Simulation summary

Al2AsBi (R3m), (11-20) surface, 4.3 Å film
functional: DFT (PBE)
average nearest-neighbor distance ⟨d_NN⟩: 2.511 angstrom
height difference between the highest and lowest nuclei in the film: 3.147 angstrom
minimum nearest-neighbour distance: 2.427 angstrom

Ni4GeSi (#31), (010) face, film 10.0 angstroms in thickness
functional: PET-OMat-S (machine-learned potential)
γ_surf: 1.9 J/m^2

antifluorite Rb2Se (Fm-3m), (111) surface, 18.4 Å film
functional: DFT (PBEsol)
average nearest-neighbor distance ⟨d_NN⟩: 3.437 angstrom
height difference between the highest and lowest nuclei in the film: 16.05 angstrom
minimum nearest-neighbour distance: 3.433 angstrom

GeTiO4 (#65)
functional: DFT (PBE)
ΔH_f: -2.3 eV atom⁻¹

cadmium dichloride (#166), 2D sheet, 4 monolayers
functional: DFT (r2SCAN)
electron affinity χ: 4.1 eV

rock-salt HfN (Fm-3m), neutral N interstitial, 32-atom cell, N-rich
functional: PW91
remark: doubtful: it includes the strain energy of another functional's geometry
ΔE_f: 2.8 eV

In5PAs3Sb (R3m), (11-20) surface, 8.7 Å film
functional: DFT (PBEsol)
average nearest-neighbor distance ⟨d_NN⟩: 2.615 angstrom
height difference between the highest and lowest nuclei in the film: 7.768 angstrom
minimum nearest-neighbour distance: 2.518 angstrom

Ta2NbGe6 (#21), (001) face, film 13.6 angstroms in thickness
functional: DFT (LDA)
density of states N(E) averaged over approximately E_F ± 0.2 eV: 0.650 states/eV per atom

Si3C (#44)
functional: DFT (r2SCAN)
polycrystalline longitudinal elastic wave velocity v_l: 9.890 km/s
polycrystalline transverse sound velocity: 5.959 km/s
Debye temperature Θ_D from the average sound velocity: 798.2 K

CuGaSTe (R3m)
functional: AM05
remark: doubtful: it includes the strain energy of another functional's geometry
ΔH_f: -0.3 eV atom⁻¹

Hf4N3 (#139)
functional: DFT (PBE)
density of states N(E) averaged over approximately E_F ± 0.4 eV: 0.450 states/eV per atom

Hf2TiSnO8 (#71)
functional: SevenNet-0+D3(BJ) (machine-learned potential)
volume: 12 Å³ per atom

pyrite-type osmium(IV) sulfide (#205)
functional: DFT (PBEsol)
volume: 15 Å³ per atom
experiment: volume 14.79 Å³/atom (diffraction)

Cd2HgS3 (#156), indium substitutional on mercury, on 1 of 4 sublattice sites
functional: PBE+D3(BJ)+U
calculated maximum gap around the Fermi energy: 0.440 eV
calculated highest occupied to lowest unoccupied eigenvalue gap: 0.000 eV

BeCo (#221)
functional: LDA (VWN)
total magnetic moment per atom: 0.2 Bohr magnetons per atom

TiAl2 (#65)
functional: PET-OMAD-S (machine-learned potential)
volume: 16 Å³ per atom
experiment: volume 16.09 Å³/atom (diffraction)

ScZnInO4 (#160), neutral zinc self-interstitial, 28-atom host supercell, chemical potentials taken from the elemental phases
functional: DFT (PBE)
remark: doubtful: it includes the strain energy of another functional's geometry
ΔE_f: 4.1 eV

Al4As3Sb (Cm), Si substituting for Al (site 4 of 4), under +1.2% of biaxial strain in the (10-10) plane (on the ordered crystal's own axes), 1 in 16
functional: DFT (PBEsol)
calculated highest occupied to lowest unoccupied eigenvalue gap: 0.000 eV

WMoS3Se (#156), neutral vacancy on the molybdenum sublattice, 24-atom simulation cell
functional: PBE+D3(BJ)
remark: doubtful: the moment doesn't fit the electron count, so bands are partly filled on this k-mesh
calculated highest occupied to lowest unoccupied eigenvalue gap: 0.000 eV

gallium monoselenide, neutral vacancy on the gallium sublattice in a sheet, 36-atom simulation cell
functional: DFT (PBEsol)
thickness between the outermost atoms: 4.864 angstrom
mean radial displacement of the defect's first coordination shell (positive outward): -0.640 angstrom
maximum change in position of a host atom: 1.186 angstrom

Li4Sc2TaNbS8 (#12)
functional: PET-OMAD-S (machine-learned potential)
G_Hill: 42.00 GPa
VRH-averaged elastic modulus E: 103.7 GPa
Γ-point frequency of the computational cell's topmost phonon branch: 385.9 cm^-1

orthorhombic germanium(II) sulfide, 2D sheet, 4 monolayers
functional: DFT (LDA)
remark: doubtful
cleavage energy E_cl: 0.5 J/m^2

NbTi3Si3Ge (#6), neutral silicon antisite on the titanium site (site 3 of 3), 32-atom simulation cell
functional: DFT (PBEsol)
density of states N(E) averaged over approximately E_F ± 0.4 eV: 0.552 states/eV per atom

Cd2Hg2S3Se (#160)
functional: DFT (PBE)
a-axis lattice constant: 4.264 angstrom
cell length c: 41.70 angstrom